Calculated properties

BaZnF4 [Cmc21] by HSE06@PBE => calculated smallest direct gap 7.159 eV
silver copper sulfide [Cmcm, No. 63] by GW (G₀W₀@LDA) (remark: doubtful: the step to a band edge, which was taken from another method's bands, may not hold here) => calculated smallest direct gap 0.573 eV [measured: AgCuS (room-temperature orthorhombic (beta), Cmc21): band gap 0.9 eV (optical diffuse reflectance)]
Sn3GeSi2N8 [Pm], at 6 GPa by HSE06@PBE (remark: doubtful: the cell may not be fully relaxed) => calculated smallest direct gap 2.691 eV
SnPbK2Cl6 [P4/mmm, No. 123] by DFT (PBEsol) => calculated smallest direct gap 1.019 eV
1T-tin diselenide [P-3m1, No. 164] by HSE06+D3(BJ) => calculated smallest direct gap 1.566 eV [measured: smallest direct gap 1.62 eV (CdI2 type, single crystal, 300 K, forbidden direct transitions, optical absorption edge)]
Zn3S2Se [C222, No. 21] by DFT (LDA) => calculated smallest direct gap 1.044 eV
LiHV2O6 [R3, No. 146], at 1.5 GPa by hybrid DFT (HSE06) => calculated smallest direct gap 3.656 eV
BiSbSeTe2 [R3m, No. 160], +1.5% biaxial strain in the (0001) plane, other dimensions held by hybrid DFT (HSE06) => calculated smallest direct gap 0.207 eV
cubic perovskite lead hafnate, started as Pm-3m by TASK => calculated smallest direct gap 3.891 eV [measured: PbHfO3 (perovskite, Pbam): band gap 3.4 eV (optical measurement)]
AgAlSTe [Pmm2, No. 25] by hybrid DFT (HSE06) => calculated smallest direct gap 0.533 eV
LiCH3S3 [Pna2_1, No. 33] by HSE06@PBE => calculated smallest direct gap 3.679 eV
AlCl3 [C2/m], +0.75% biaxial strain in the (001) plane by LDA (VWN) => calculated smallest direct gap 4.970 eV